Calculated properties

r2SCAN+rVV10 gives Pt₃Zn₃Ga₂ intermetallic [Pmm2] an average DOS within approximately ±0.2 eV of the Fermi level of 0.304 states/eV per atom. DFT-LDA gives NbWSe3Te [P3m1] (+3% biaxial strain in the (0001) plane, other dimensions held) an average DOS within approximately ±0.2 eV of the Fermi level of 0.556 states/eV per atom. r²SCAN predicts that PtFe₂ intermetallic [P3̄m1] has an average DOS within approximately ±0.2 eV of the Fermi level of 0.777 states/eV per atom, an average Fermi velocity of 3.924 10⁵ m/s, a degree of spin polarisation around EF of -60.22 % and a maximum spin magnetic moment on a single atom of 3.020 μ_B. GGA-PBEsol predicts that L10 iron platinum [P4/mmm] has an average DOS within approximately ±0.2 eV of the Fermi level of 0.642 states/eV per atom, an average Fermi velocity of 5.193 10⁵ m/s, a degree of spin polarisation around EF of -35.39 % and a maximum spin magnetic moment on a single atom of 2.836 μ_B. Experiment gives it an ordered moment of 2.8 μB (for Fe, by neutron diffraction, on a bulk sample). r²SCAN predicts that ordered Si₀.₅Sn₀.₅ [Fm3̄m] has an average DOS within approximately ±0.2 eV of the Fermi level of 0.512 states/eV per atom, an average Fermi velocity of 12.93 10⁵ m/s, a polycrystalline shear modulus in the Voigt-Reuss-Hill approximation of 28.08 GPa, a Young's modulus (Voigt–Reuss–Hill average) of 74.64 GPa, a total-energy difference E − E_P3m1 of 284.0 meV/atom and a νH of 0.329. r²SCAN predicts that C₃Ge₂Si₃Sn₂ [R3m] has an average DOS within approximately ±0.2 eV of the Fermi level of 0.093 states/eV per atom. r²SCAN gives B2 TiPt [Pm-3m] (at 9 GPa) an average DOS within approximately ±0.2 eV of the Fermi level of 1.265 states/eV per atom and an average Fermi velocity of 4.225 10⁵ m/s. AM05 predicts that ScTaFe3Pt3 [P-4m2] (+2% biaxial strain in the (001) plane) has an average DOS within approximately ±0.2 eV of the Fermi level of 0.690 states/eV per atom, a degree of spin polarisation around EF of -86.25 % and a maximum spin magnetic moment on a single atom of 2.176 μ_B. GGA-PBEsol gives ZrN [P63/mmc] (+1.5% biaxial strain in the (0001) plane) an average DOS within approximately ±0.2 eV of the Fermi level of 0.253 states/eV per atom, a strain energy of 9.370 meV/atom and a half-trace of the in-plane stress tensor (compression negative) of 8.630 GPa. GGA-PBE gives InBP2 [R3m] (-1.2% biaxial strain in the (0001) plane) an average DOS within approximately ±0.2 eV of the Fermi level of 0.131 states/eV per atom. DFT-LDA predicts that the titanium platinum telluride TiPtTe₄ [P2/m] has an average DOS within approximately ±0.2 eV of the Fermi level of 0.628 states/eV per atom and a maximum spin magnetic moment on a single atom of 0.000 μ_B. DFT-LDA predicts that TiCo₂Al intermetallic [P4/mmm] ([001] axis strained uniaxially by -3%) has an average DOS within approximately ±0.2 eV of the Fermi level of 0.832 states/eV per atom, an average Fermi velocity of 2.670 10⁵ m/s, a degree of spin polarisation around EF of -1.25 %, a maximum spin magnetic moment on a single atom of 0.094 μ_B, a strain energy of 7.092 meV/atom and a uniaxial normal stress (compression negative) of -6.400 GPa. Experimentally, unstrained TiCo2Al (Fm-3m) has an ordered moment of 0.35 μB (for Co). GGA-PBEsol predicts that the lanthanum manganese iron oxide La₂MnFeO₆ [R3̄] (+2% strain along the [0001] axis, no transverse cell relaxation) (remark: not the ground state) has an average DOS within approximately ±0.2 eV of the Fermi level of 0.290 states/eV per atom, a degree of spin polarisation around EF of -99.98 %, a maximum spin magnetic moment on a single atom of 3.609 μ_B, a strain energy of 3.646 meV/atom and a uniaxial normal stress (compression negative) of 5.289 GPa. rSCAN predicts that Fe₅Co₄Ni intermetallic [R3̄m] ((0001)-plane biaxial strain: +2.25%) (remark: doubtful: the average over energy may be far from the value at the Fermi level itself, and can even change the other way) has an average DOS within approximately ±0.2 eV of the Fermi level of 0.797 states/eV per atom and a degree of spin polarisation around EF of -66.10 %. r²SCAN gives the zirconium titanium vanadium silicide ZrTiVSi₃ [Amm2] (+1.5% shear, axes [001] and [010]) an average DOS within approximately ±0.2 eV of the Fermi level of 0.417 states/eV per atom, a strain energy of 1.224 meV/atom and a stress in shear of 1.691 GPa. GGA-PBE predicts that the titanium niobium oxide TiNbO₄ [P4̄m2] has an average DOS within approximately ±0.2 eV of the Fermi level of 0.688 states/eV per atom, a degree of spin polarisation around EF of 88.55 % and a maximum spin magnetic moment on a single atom of 0.372 μ_B. GGA-PBE gives CdO₂STi [P4/mmm] an average DOS within approximately ±0.2 eV of the Fermi level of 0.138 states/eV per atom. r²SCAN predicts that Fe₅Ni intermetallic [P6̄m2] (lattice fixed to that of Ru₅Ni) has an average DOS within approximately ±0.2 eV of the Fermi level of 1.254 states/eV per atom, a degree of spin polarisation around EF of -76.13 % and a maximum spin magnetic moment on a single atom of 3.037 μ_B. AM05 gives β′-AgZn [Pm3̄m] an average DOS within approximately ±0.2 eV of the Fermi level of 0.247 states/eV per atom and an average Fermi velocity of 14.55 10⁵ m/s. GGA-PBE gives InGe [I-4m2] an average DOS within approximately ±0.2 eV of the Fermi level of 0.486 states/eV per atom and an average Fermi velocity of 10.61 10⁵ m/s. RPBE gives the lanthanum ruthenium silicide LaRu₃Si₂ [P6/mmm] an average DOS within approximately ±0.2 eV of the Fermi level of 0.911 states/eV per atom. GGA-PBEsol gives the cobalt nickel silicide Co₂NiSi₆ [I4/mmm] ((001)-plane biaxial strain: +2.4%) an average DOS within approximately ±0.2 eV of the Fermi level of 0.245 states/eV per atom, a strain energy of 10.01 meV/atom and a half-trace of the in-plane stress tensor (compression negative) of 5.196 GPa. optB88-vdW gives GeSi4C4Sn [P3m1] (+2% biaxial strain in the (10-10) plane) an average DOS within approximately ±0.2 eV of the Fermi level of 0.133 states/eV per atom. DFT-LDA predicts that NbMo intermetallic [Pm3̄m] has an average DOS within approximately ±0.2 eV of the Fermi level of 0.570 states/eV per atom and an average Fermi velocity of 8.725 10⁵ m/s.